rhombohedral InFeB$_2$O$_6$ (No. 148), +2% strain applied along the [11$\bar{2}$0] axis | DFT (PBEsol) (remark: not the ground state) | cell volume per atom: 9.8 Å3/atom
orthorhombic Cu$_2$ZnSnS$_2$Se$_2$ (No. 42) | r2SCAN meta-GGA | cell volume per atom: 21.4 Å3/atom
monoclinic In$_4$NP$_2$As (No. 8) | r2SCAN meta-GGA | cell volume per atom: 23.5 Å3/atom
rhombohedral AgYSSe (No. 160) | HISS | cell volume per atom: 22.9 Å3/atom
tetragonal AgCuAl$_2$Se$_4$ (No. 82) | r2SCAN meta-GGA | cell volume per atom: 23.1 Å3/atom
cubic Ti$_2$PdAg (No. 225) | HSEsol | cell volume per atom: 16.3 Å3/atom
BeZnSnPbAs4 (I-4) | r2SCAN meta-GGA | cell volume per atom: 24.3 Å3/atom
orthorhombic MoP$_2$ (No. 36), (100) biaxial strain, ε = +1% | DFT-LDA | cell volume per atom: 14.4 Å3/atom
Mg4Cu2SnGe (P-6m2) | OFR2 | cell volume per atom: 18.2 Å3/atom
tetragonal ordered Cd$_{0.5}$Hg$_{0.5}$S (No. 122) | HSE06 hybrid DFT | cell volume per atom: 25.7 Å3/atom
L12 Cu3Al (Pm-3m) | PET-MAD-S 1.6 (machine-learned potential) | cell volume per atom: 12.1 Å3/atom
rhombohedral Pb$_4$CdSe$_5$ (No. 166) | PET-OMAD-S (machine-learned potential) | cell volume per atom: 27.1 Å3/atom
orthorhombic Sr$_2$Mg$_5$Ga$_3$ (No. 38) | BEEF-vdW | cell volume per atom: 26.1 Å3/atom
tetragonal ordered Ba$_{0.25}$Sr$_{0.75}$ClBr (No. 107) | SevenNet-0 (machine-learned potential) | cell volume per atom: 33.0 Å3/atom
Au2ZnSnSTe3 (Cm) | PET-OMat-S (machine-learned potential) | cell volume per atom: 30.0 Å3/atom
rhombohedral ZrSe$_2$ (No. 166) | DFT-LDA | cell volume per atom: 25.0 Å3/atom
W2InGaO8 (Imm2), at 4.5 GPa | HSE12 | cell volume per atom: 11.0 Å3/atom
cubic Co$_2$Si (No. 225) | HSEsol | cell volume per atom: 11.5 Å3/atom; vs expt.: Co2Si (Pnma): volume 10.89 Å³/atom (diffraction)
hexagonal Y$_3$Pt$_2$NiGa$_3$ (No. 189) | DFT (PBEsol) | cell volume per atom: 18.5 Å3/atom
antiperovskite La$_3$AlC | TPSS | cell volume per atom: 28.0 Å3/atom
rhombohedral Ba$_2$LaBiO$_6$ (No. 148) | WC | cell volume per atom: 17.1 Å3/atom
chalcopyrite AgGaSe2 (I-42d) | r2SCAN meta-GGA | cell volume per atom: 24.9 Å3/atom; vs expt.: volume 24.42 Å³/atom (diffraction)
orthorhombic Zn$_2$SnO$_4$ (No. 65) | MACE-MPA-0 (machine-learned potential) | cell volume per atom: 12.3 Å3/atom
L21 CrCo$_2$Al, (001) biaxial strain, ε = +2% | DFT (PBEsol) | cell volume per atom: 11.4 Å3/atom